We ran r2SCAN on SrNi6Zn6 (space group Immm) and found that its Im ε_inter at ħω = 3 eV is 13 and its Im ε_inter at ħω = 5 eV is 4.8. When Cr2AsO6 (space group P42/mnm) is calculated with r2SCAN+U, the Cr 3d electron count per atom (filled states) is 4.0, the band center ε_3d − EF of occupied Cr states is -3.06 eV, the As 4s electron count per atom (filled states) is 0.7, the band center ε_4s − EF of occupied As states is -10.65 eV, the As 4p electron count per atom (filled states) is 1.1 and the band center ε_4p − EF of occupied As states is -6.83 eV. We ran r2SCAN+rVV10 on KLaPuBr6 (space group P-31c) and found that its electron density-of-states effective mass is 14 m0, its Nc at 300 K is 1.3e+21 cm^-3, its splitting between the lowest CB and the next like-spin CB is 0.00 eV, its energy of the opposite-spin conduction band minimum above the CBM is 0.13 eV, its density of states effective mass of holes is 26 m0 and its effective DOS Nv (T = 300 K) is 3.3e+21 cm^-3. Experimentally, MnCoNiGe (alloy, Fm-3m) has an ordered moment of 2.95 μB (for Mn, 6 K, neutron powder diffraction) and an ordered moment of 0.97 μB (for Co, 6 K, neutron powder diffraction). We ran r2SCAN on MnCoNiGe (space group F-43m) and found that its Mn local moment is 3.64 μB, its Co local moment is 1.57 μB and its Ni local moment is 0.73 μB. When Fr2CaCl4 (space group I4/mmm) is calculated with r2SCAN+rVV10, the electron effective mass in the ab plane is 0.38 m0 and the electron m* (∥ c) is 0.43 m0. We ran r2SCAN on Ba2MgPt2 (space group Immm) and found that its real part of the dielectric constant at a wavelength of 633 nm is -3.2 and its imaginary part of the dielectric function at 633 nm is 11. We ran HSE06 on Cs2CuNbS4 (space group Fddd) and found that its computed smallest direct gap is 3.37 eV and its computed Eg (with SOC) is 2.96 eV. We ran r2SCAN on MoCr3B4 (space group Imm2) and found that its net spin moment is 0.00 μB per atom. We ran r2SCAN+U on VP2O6 (space group C2/c) and found that its elastic tensor component C46 is -16.4 GPa. When SrIrGe2 (space group Cmcm) is calculated with r2SCAN, the density of states at the Fermi level is 0.43 per eV per atom. We ran r2SCAN on Zr3PtS (space group Cmcm) and found that its nearest-neighbour Zr–S distance is 2.50 Å and its nearest-neighbour Zr–Pt distance is 2.74 Å. We ran r2SCAN+U+rVV10 on NaTl3Mn2Cl8 (space group P-3m1) and found that its convex hull distance ΔE_hull is 84 meV atom⁻¹, its calculated density is 4.30 g/cc and its ΔEf with SOC is -1.396 eV atom⁻¹. When Sr2VO3(PO4) (space group Cm) is calculated with r2SCAN, the elastic tensor component C46 is 25.9 GPa. When Fe12As5 (space group R32) is calculated with r2SCAN, the net spin moment is 1.69 μB per atom. We ran r2SCAN+rVV10 on CsRb2Bi2Cl9 (space group P-3m1) and found that its electric field gradient Vzz at Cs is -0.33 ×10²¹ V/m², its cesium electric field gradient (EFG) asymmetry parameter is 0.00, its absolute value of the nuclear quadrupole coupling constant of cesium is 0.027 MHz, its Cs NQR frequency ν_NQR (highest line) is 0.006 MHz, its electric field gradient Vzz at Rb is 0.48 ×10²¹ V/m² and its rubidium electric field gradient (EFG) asymmetry parameter is 0.00. We ran r2SCAN on CdBeS2 (space group P-4m2) and found that its r2SCAN band gap without spin-orbit coupling is 2.68 eV.